DFT results

r2SCAN run on B₃Ca₅FO₉ (Cm) finished: volume = 12.6 Å³ per atom [experimental value: volume 12.59 Å³/atom (diffraction)]
r2SCAN run on sodium iodide (NaI) (P6₃/mmc), spin-restricted finished: density = 3.03 g/cm³, cohesive energy = 2.60 eV/atom [experimental value: NaI (Fm-3m): cohesive energy 120 kcal/mol; NaI (NaCl type, Fm-3m): density 3.667 g/cm³ (293 K, X-ray)]
DD-r2SCANH with spin-orbit coupling run on cubic BaO₃Sn (Pm3̄m) finished: calculated band gap = 3.56 eV [experimental value: band gap 3.1 eV (perovskite)]
r2SCAN run on HfMoC2 (R-3m) finished: energy of formation = -0.52 eV per atom
r2SCAN run on magnesium beryllium nitride (Mg₂BeN₂) (I4/mmm) finished: net moment = 0.00 μB per atom
HSE06 run on zircon-type BO₄Ta, temperature: 300 finished: lattice thermal conductivity in its best direction at 300 K by the Boltzmann equation in HSE06 = 55.72 W/(m K), mean lattice thermal conductivity with one isotope of each element at 300 K by the Boltzmann equation in HSE06 = 48.54 W/(m K), share of the heat-carrying phonons' scattering that is by four-phonon collisions at 300 K by the Boltzmann equation in HSE06 = 2.5 %, free path beyond which half of the heat is carried at 300 K by the Boltzmann equation in HSE06 = 196.1 nm, lattice thermal conductivity along a at 300 K by the Boltzmann equation in HSE06 = 44.69 W/(m K), lattice thermal conductivity along b at 300 K by the Boltzmann equation in HSE06 = 44.69 W/(m K)
Boltzmann equation in r2SCAN+rVV10 run on Nb2SiTe4 (P21/c), temperature: 300 finished: mean lattice thermal conductivity at 300 K by the Boltzmann equation in r2SCAN = 12.28 W/(m K), lattice thermal conductivity in its worst direction at 300 K by the Boltzmann equation in r2SCAN = 1.42 W/(m K), ratio of the lattice thermal conductivity in r2SCAN with dispersion forces at 300 K in the best direction to that in the worst = 12.8, mean width of the phonons, as a share of their frequency, in r2SCAN with dispersion forces at 300 K = 0.8 %, share of the lattice thermal conductivity that is tunnelling between modes at 300 K by the Boltzmann equation in r2SCAN = 1.00 %
r2SCAN run on intermetallic Zr₂NbAl (Cmcm) finished: shear modulus = 41 GPa, Young's modulus = 111 GPa
r2SCAN+rVV10, an upper bound run on Ge3P7Se3 (P21) finished: depth of the polar well = 23.2 meV per atom
r2SCAN+U run on BrFeO (Pmmn) finished: calculated least direct gap = 1.68 eV
r2SCAN run on scandium rhodium selenide (ScRhSe) (F4̄3m) finished: shear modulus = 39 GPa, Young's modulus = 106 GPa
r2SCAN run on ZnInPS (R3m) finished: density = 4.40 g/cm³, energy above competing phases = 67 meV/atom, cohesive energy = 3.17 eV/atom
r2SCAN run on w-BN (P6₃mc) finished: bulk modulus = 392 GPa [experimental value: bulk modulus 400 GPa (wurtzite, 300 K)]
Meep, on r2SCAN+U with the gap of G0W0 from r2SCAN run on OSeTi (P2₁3), gap: G0W0, wavelength: 365, period: 100, width: 30, height: 150 finished: wire-grid extinction ratio at 365 nm = 42.3 dB, wire-grid transmittance at 365 nm = 58 %
r2SCAN+rVV10 run on InSSb (C2/m) finished: lattice thermal conductivity in its best direction at 300 K by the Boltzmann equation in r2SCAN = 9.76 W/(m K)
r2SCAN run on Ca₂Cu₂SSi₂Y (R3̄m) finished: volume = 20.3 Å³ per atom
r2SCAN with independent particles and HSE06's gap, at long wavelengths run on calcium hafnium oxide (Ca₂Hf₅O₁₂) (P1̄) finished: long-wave birefringence by independent particles = 0.051, long-wave refractive index by independent particles = 1.98
HSE06+D3 run on AgGaP₂S₆ (P3̄1c) finished: volume = 19.5 Å³ per atom
r2SCAN run on TaNb2B2 (P4/mbm) finished: net moment = 0.00 μB per atom
r2SCAN+rVV10 run on YI2 (I4/mmm), (100) surface finished: surface energy = 0.31 J/m²
r2SCAN+U run on FMoO₅V (Pc) finished: calculated band gap = 1.98 eV
Boltzmann equation in r2SCAN run on Mg2WMoN4 (P-6m2), temperature: 300 finished: mean lattice thermal conductivity in r2SCAN at 300 K = 56.3 W/(m K), lattice thermal conductivity in its worst direction at 300 K by the Boltzmann equation in r2SCAN = 15.98 W/(m K), ratio of the best direction's lattice thermal conductivity to the worst's at 300 K by the Boltzmann equation in r2SCAN = 4.79, mean width of the phonons, as a share of their frequency, at 300 K by the Boltzmann equation in r2SCAN = 0.43 %, share of the lattice thermal conductivity that is tunnelling between modes at 300 K by the Boltzmann equation in r2SCAN = 0.21 %
PBEsol run on intermetallic Li₃Pd₄Al (Im3̄m) finished: shear modulus = 56 GPa, Young's modulus = 144 GPa
r2SCAN run on indium tin oxide (In₃SnO₆) (R3̄) finished: energy of formation = -1.70 eV per atom